Computed values

| Formula | Space group | Theory | Result | measured |
|---|---|---|---|---|
| NaBa4Ru3O12 | P63mc | r2SCAN | V/N 14.0 A^3/atom | volume = 13.99 Å³/atom (diffraction) |
| K4ZnU3N8 | R-3m, rhombohedral | r2SCAN | electric field gradient (EFG) Vzz at zinc nuclei 3.69 ×10²¹ V/m²; ηQ(Zn) 0.00; abs(CQ) for Zn 10.9 MHz; highest pure quadrupole resonance frequency of zinc 3.27 MHz; electric field gradient (EFG) Vzz at uranium nuclei 74.8 ×10²¹ V/m²; ηQ(U) 0.82 | - |